Experiment gives unstrained C6H14N2 (P21/c) a volume of 8.56 Å³/atom (170 K, diffraction). Calculations on C6H14N2 in #14 (+2.25% (001) biaxial strain) with HSE06+D3 yield a V/N of 7.8 A^3/atom.
Experiment gives GeO2 (tetragonal, P42/mnm) a cohesive energy of 4.9919 eV per atom (0 K). With AFQMC, we obtain for beta-quartz germanium(IV) oxide in #180 an E_coh per atom of 4.905 eV/atom.
Calculations on C4H20Cl6Ir2O6 in #2 (+3% [100] uniaxial strain) with HSE12 yield a theoretical Eg of 4.28 eV.
Calculations on Bi1 O1 P1 Sr4 in #107 with PBEsol (remark: doubtful) yield a static dielectric constant of 28.8.
With HSE06+D3, we obtain for C3H12AlN in #160 a crystal density of 0.930 g/cc, an average nearest-neighbor distance of 1.233 angstrom, a cell parameter a of 9.171 angstrom, a lattice parameter c of 6.551 angstrom and an avg. NN distance at the Al site (3 neighbors) of 1.601 angstrom.
Calculations on Co3 Fe1 Pd3 in #160 with MACE-MPA-0 (machine-learned potential) (remark: without LO-TO splitting) yield a highest-frequency Γ mode without LO–TO splitting of 230 cm^-1.
Calculations on C4H10Se in #1 (using the C4H10S cell parameters) with HSE06+D3(BJ) yield a theoretical min. direct gap of 4.423 eV and a hole eff. mass (directional harmonic avg.) of 3.016 m_e.
With rVV10, we obtain for C4H6N6S3 in #15 a theoretical Eg of 1.70 eV.
Calculations on Bi2 Ni1 Ru1 Ti2 in #122 with LC-ωPBE (remark: without LO-TO splitting) yield a highest-frequency Γ mode without LO–TO splitting of 290 cm^-1.
Calculations on Ni2Fe2Co2Pd in Pm (Pm order with 42% unlike pairs) with MACE-MPA-0 (machine-learned potential) yield an enthalpy of formation of 0.07 eV/atom.
Calculations on Rb2AuBr7 in I4/mmm with r2SCAN yield a V/N of 36.6 A^3/atom.
Calculations on Sn5Si10C in P3m1 with r2SCAN yield a cell parameter a of 3.969 angstrom, a lattice parameter c of 26.74 angstrom, a crystal density of 4.035 g/cc and an average nearest-neighbor distance of 2.384 angstrom.
With HSE06, we obtain for KNaSr2Cl6 in R3 a cell parameter a of 7.451 angstrom, a lattice parameter c of 19.75 angstrom, a crystal density of 2.361 g/cc, an average nearest-neighbor distance of 2.894 angstrom, a distance from chlorine to the closest atom in its first coordination shell of 2.870 angstrom and a largest Cl–ligand distance in the first coordination shell of 3.249 angstrom.
Calculations on Al1 Ge1 O5 Y1 in #55 (+4.5% (010) biaxial strain) with PBEsol yield an E_strain of 39.78 meV per atom and an average of the two in-plane principal stresses (tension taken as positive) of 12.21 GPa.
Calculations on C6H6IP in #11 with rVV10 yield a wavenumber of the lowest-lying optical phonon at the Brillouin zone centre (negative if imaginary) of 10.50 cm^-1.
With mBJ, we obtain for hexagonal delafossite YCuO2 ((0001) biaxial strain, ε∥ = -4.5%, ε⊥ = 0) a conduction-band effective mass of 0.85 m_e.